Calculated properties

[r2SCAN meta-GGA] rhombohedral ZrNb2C2 [R3m]: calculated energy gap = 0.00 eV
[evGW0] hexagonal Mg2Sn3O8 [P63mc]: calculated energy gap = 4.96 eV
[r2SCAN meta-GGA] Eu2SiO4 [P21/c]: calculated energy gap = 0.56 eV [expt.: band gap = 2.5 eV (295 K, optical absorption edge)]
[HSE06 hybrid DFT] calcite-type VBO3: calculated energy gap = 2.81 eV